First-principles data

| formula | symmetry | case | experiment | functional | remark | result |
|---|---|---|---|---|---|---|
| NbRhSi | Pnma | - | a = 6.376, b = 3.743, c = 7.283 Å (diffraction, on the paper's own axes) | DFT (r2SCAN) | - | length of lattice vector a 6.411 angstrom; cell length b 3.749 angstrom; unit-cell edge length c 7.305 angstrom |
| Nb<sub>2</sub>CoSi<sub>2</sub> | C2/m | - | - | DFT (r2SCAN) | - | length of lattice vector a 9.686 angstrom; cell length b 3.659 angstrom; unit-cell edge length c 9.088 angstrom |
| Zr<sub>3</sub>W<sub>3</sub>N<sub>4</sub> | C2 | - | - | DFT (r2SCAN) | - | length of lattice vector a 9.143 angstrom; cell length b 5.312 angstrom; unit-cell edge length c 6.074 angstrom; mass per unit volume 11.50 g/cc; average nearest-neighbor distance 2.123 angstrom; cell angle beta (conventional cell) 120.4 deg |
| NbMoSn<sub>2</sub>S<sub>8</sub> | Pmm2 | Ga substituting for Sn (GaSn) (site 2 of 2), 1 in 4 | - | r2SCAN+rVV10 | - | length of lattice vector a 3.410 angstrom; cell length b 12.01 angstrom; unit-cell edge length c 6.091 angstrom; average distance from the dopant site to its 6 nearest neighbors 2.561 angstrom; ΔV/V (per-atom volumes) -2.208 % |
| CsGaSe<sub>2</sub> | C2 | - | - | DFT (r2SCAN) | - | length of lattice vector a 13.09 angstrom; cell length b 7.631 angstrom; unit-cell edge length c 6.284 angstrom |
| MgSc<sub>6</sub>Ir<sub>5</sub> | C2/m | Pt substituting for Ir (PtIr) (site 1 of 3), 1 in 10 | - | DFT (r2SCAN) | - | length of lattice vector a 7.934 angstrom; cell length b 13.88 angstrom; unit-cell edge length c 4.616 angstrom; average distance from the dopant site to its 14 nearest neighbors 3.016 angstrom; ΔV/V (per-atom volumes) 0.539 % |
| CrB-type ScSi | Cmcm | Be substituting for Si (BeSi), 8.33% Be | - | DFT (r2SCAN) | - | length of lattice vector a 3.983 angstrom; cell length b 9.880 angstrom; unit-cell edge length c 3.663 angstrom; average distance from the dopant site to its 2 nearest neighbors 2.256 angstrom; ΔV/V (per-atom volumes) -0.371 % |
| In<sub>2</sub>Al<sub>3</sub>P<sub>2</sub>As<sub>3</sub> | Cm | Si substituting for P (SiP) (next to 4 Al), 1 in 6 | - | DFT (r2SCAN) | - | length of lattice vector a 7.062 angstrom; cell length b 4.080 angstrom; unit-cell edge length c 16.91 angstrom; average distance from the dopant site to its 4 nearest neighbors 2.454 angstrom; ΔV/V (per-atom volumes) 0.712 % |
| GaAl<sub>5</sub>N<sub>3</sub>P<sub>3</sub> | P3m1 | Ge substituting for P (GeP) (next to 4 Al), 1 in 12 | - | DFT (r2SCAN) | - | length of lattice vector a 3.468 angstrom; unit-cell edge length c 17.28 angstrom; average distance from the dopant site to its 4 nearest neighbors 2.365 angstrom; ΔV/V (per-atom volumes) 0.270 % |
| Sc<sub>2</sub>Au<sub>3</sub>In | P-3m1 | - | - | DFT (r2SCAN) | - | length of lattice vector a 4.760 angstrom; unit-cell edge length c 11.82 angstrom |
| MgZr<sub>2</sub>In<sub>5</sub> | Pbam | Pb substituting for In (PbIn) (site 2 of 3), 1 in 20 | - | DFT (r2SCAN) | - | length of lattice vector a 6.290 angstrom; cell length b 12.61 angstrom; unit-cell edge length c 4.448 angstrom; average distance from the dopant site to its 12 nearest neighbors 3.177 angstrom; ΔV/V (per-atom volumes) 0.991 % |
| Ca<sub>2</sub>Pd<sub>2</sub>Cu | C2/m | Pt substituting for Pd (PtPd), 1 in 12 | - | DFT (r2SCAN) | - | length of lattice vector a 7.050 angstrom; cell length b 8.557 angstrom; unit-cell edge length c 4.272 angstrom; average distance from the dopant site to its 10 nearest neighbors 2.877 angstrom; ΔV/V (per-atom volumes) -0.091 % |
| GeSi2O6 | C2/c | V substituting for Ge, 1 in 4 | - | DFT (r2SCAN) | - | length of lattice vector a 10.64 angstrom; cell length b 11.09 angstrom; unit-cell edge length c 5.104 angstrom; average distance from the dopant site to its 4 nearest neighbors 1.779 angstrom; ΔV/V (per-atom volumes) 1.543 % |
| Ag<sub>3</sub>Cu<sub>2</sub>NiSn<sub>2</sub> | P-4m2 | - | - | DFT (r2SCAN) | - | length of lattice vector a 3.952 angstrom; unit-cell edge length c 8.283 angstrom |
| Co4NiSi5 | P4/m | Pt substituting for Ni, 1 in 4 | - | DFT (r2SCAN) | doubtful: the cells may differ in a second way, such as a distortion that only some of them made, so their differences needn't come from the stated change | length of lattice vector a 6.303 angstrom; unit-cell edge length c 2.702 angstrom; average distance from the dopant site to its 14 nearest neighbors 2.658 angstrom; ΔV/V (per-atom volumes) 1.775 % |
| Hf<sub>2</sub>TiVO<sub>8</sub> | Pmmm | - | - | DFT (r2SCAN) | - | length of lattice vector a 3.111 angstrom; cell length b 6.567 angstrom; unit-cell edge length c 6.651 angstrom |
| TlSnBr3 | R3c | Cd substituting for Tl, 1 in 6 | - | DFT (PBEsol) | - | length of lattice vector a 7.658 angstrom; unit-cell edge length c 20.93 angstrom; average distance from the dopant site to its 6 nearest neighbors 2.856 angstrom; ΔV/V (per-atom volumes) -1.746 % |
| monoclinic ZnMoO<sub>4</sub> | - | Rh substituting for Zn (RhZn), 1 in 4 | - | DFT (r2SCAN) | - | length of lattice vector a 4.655 angstrom; cell length b 5.721 angstrom; unit-cell edge length c 4.900 angstrom; average distance from the dopant site to its 6 nearest neighbors 2.059 angstrom; ΔV/V (per-atom volumes) -0.212 % |
| Y<sub>15</sub>ScSi<sub>16</sub> | Fmm2 | - | - | DFT (r2SCAN) | - | length of lattice vector a 8.533 angstrom; cell length b 15.31 angstrom; unit-cell edge length c 21.07 angstrom |
| NaAuI4O12 | P1 | W substituting for I (site 2 of 4), 1 in 8 | - | hybrid DFT (HSE06) | - | length of lattice vector a 5.713 angstrom; cell length b 7.937 angstrom; unit-cell edge length c 7.937 angstrom; average distance from the dopant site to its 3 nearest neighbors 1.757 angstrom; ΔV/V (per-atom volumes) 3.162 % |
| NiAs-type AlP | P6<sub>3</sub>/mmc | Cu substituting for Al (CuAl), 1 in 18 | - | DFT (r2SCAN) | - | length of lattice vector a 3.589 angstrom; unit-cell edge length c 5.687 angstrom; average distance from the dopant site to its 6 nearest neighbors 2.516 angstrom; ΔV/V (per-atom volumes) -0.417 % |
| Fe<sub>6</sub>Co<sub>3</sub>PtNi<sub>2</sub> | Imm2 | - | - | DFT (PBEsol) | - | length of lattice vector a 3.597 angstrom; cell length b 6.936 angstrom; unit-cell edge length c 10.83 angstrom |
| BaAu<sub>8</sub>Cu<sub>4</sub> | C2/m | In substituting for Au (InAu) (14-fold site), 1 in 16 | - | DFT (PBEsol) | - | length of lattice vector a 10.58 angstrom; cell length b 9.158 angstrom; unit-cell edge length c 5.277 angstrom; average distance from the dopant site to its 14 nearest neighbors 3.009 angstrom; ΔV/V (per-atom volumes) 0.970 % |
| Ti<sub>5</sub>Zn<sub>2</sub>Al | I4/mmm | vanadium substituting for Ti (next to 4 Al and 8 Ti), 1 in 20 | - | DFT (r2SCAN) | - | length of lattice vector a 3.989 angstrom; unit-cell edge length c 15.84 angstrom; average distance from the dopant site to its 12 nearest neighbors 2.808 angstrom; ΔV/V (per-atom volumes) -0.836 % |